Calculated properties

Calculations on tetragonal MgAl2S2Se2 [#109] with DFT-PBEsol yield a cell length a of 7.372 angstrom, a c-axis lattice parameter of 10.48 angstrom, a density of 3.503 g cm⁻³, a mean nearest-neighbour distance of 2.462 angstrom, a shortest Mg nearest-neighbour distance of 2.424 angstrom and a distance from Mg to its farthest first-shell neighbor of 2.528 angstrom. With SevenNet-l3i5 (machine-learned potential), we obtain for rhombohedral Mg2Ni3Ga [#166] (remark: without LO-TO splitting) a highest optical phonon frequency at Γ of 328 cm-1. With GFN1-xTB (tight binding), we obtain for monoclinic Ga3P2As [#9] an average volume per atom of 23 Å3/atom. With DFT-PBE, we obtain for monoclinic PbSi2N4 [#9] an average volume per atom of 12 Å3/atom. Calculations on monoclinic sodium ferrite [#12] ((001) biaxial strain, ε∥ = +2%, ε⊥ = 0) with DFT-PBEsol yield a magnetic moment of 0.0 μB per atom. Measurements on unstrained NaFeO2 (R-3m) find a saturation moment per atom of 1.25 μB (in a saturating field, pulsed-field magnetization to 25 T). With HSEsol, we obtain for Sr2TiSnO6 [P4/mmm] a calculated band gap of 3.3 eV. With SCAN, we obtain for orthorhombic TiPtSi2 [#47] (remark: doubtful: it includes the strain energy of another functional's geometry) a ΔHf of -0.7 eV per atom. Calculations on tetragonal Ba2ZrTiO6 [#99] with DFT-PBE yield a density of 5.957 g cm⁻³, a mean nearest-neighbour distance of 2.196 angstrom, a cell length a of 4.152 angstrom, a c-axis lattice parameter of 8.245 angstrom and a d_min(Ti–any atom) of 1.924 angstrom. With DFT-PBEsol, we obtain for cubic Pb2TiSiO6 [#225] a density of 8.818 g cm⁻³, a mean nearest-neighbour distance of 2.014 angstrom, a cell length a of 7.616 angstrom and a mean distance between the silicon site and the 6 closest atoms of 1.825 angstrom. With DFT-r2SCAN, we obtain for TiGeSiO6 [P2] a calculated band gap of 4.7 eV. With DFT-PBE, we obtain for orthorhombic Ti4AgCu3 [#38] (+1% biaxial strain parallel to (001)) an average volume per atom of 15 Å3/atom. Calculations on rhombohedral ScGaO3 [#155] with mBJ yield a calculated lowest direct bandgap of 5.654 eV. With DFT-PBEsol, we obtain for Pt4Ni4Ge3Sn5 [Pm] a mean radius of the first coordination shell around the tin site of 2.778 angstrom. With DFT-PBEsol, we obtain for zinc-blende copper(I) bromide (+1.6% axial strain in the [110] direction) a density of 5.440 g cm⁻³, a mean nearest-neighbour distance of 2.422 angstrom, a shortest Cu nearest-neighbour distance of 2.422 angstrom, a distance from Cu to its farthest first-shell neighbor of 2.424 angstrom and an average transverse strain of -0.622 %. In the lab, unstrained CuBr (zincblende, F-43m) shows a density of 5.17 g/cm³. With GFN1-xTB (tight binding), we obtain for CaF2-type cobalt disilicide (-2% biaxial strain parallel to (001)) a lowest optical-branch frequency at the BZ center (negative for an imaginary mode) of 280.3 cm-1. Calculations on matlockite-type BaFI with DFT-PBEsol (remark: doubtful) yield a direction-averaged hole mass mh (harmonic mean) of 0.849 m0.